Simulation summary

Compound & Symmetry & Method & Mean atomic volume [Å^3/atom] & experiment \\
\hline
Mn3Si & Pm-3m & DFT-r2SCAN & 12.3 & Mn3Si (Fm-3m): volume 11.67 Å³/atom (diffraction) \\
Cu$_2$PSe$_4$ & I-42m & r2SCAN+rVV10 & 21.9 & - \\
NiTa$_2$H$_3$ & Fd-3m & DFT-r2SCAN & 9.1 & - \\
CdK$_4$AsP & Cm & DFT-r2SCAN & 33.6 & - \\
Ge$_3$Se$_7$ & C222$_1$ & r2SCAN+rVV10 & 27.6 & - \\
Ge2SiO6 & P42/mnm & DFT-r2SCAN & 8.8 & - \\
CaPbCu2F8 & P4/mcc & r2SCAN+U & 13.6 & - \\
GaCu$_2$S$_3$ & Cc & DFT-r2SCAN & 18.2 & - \\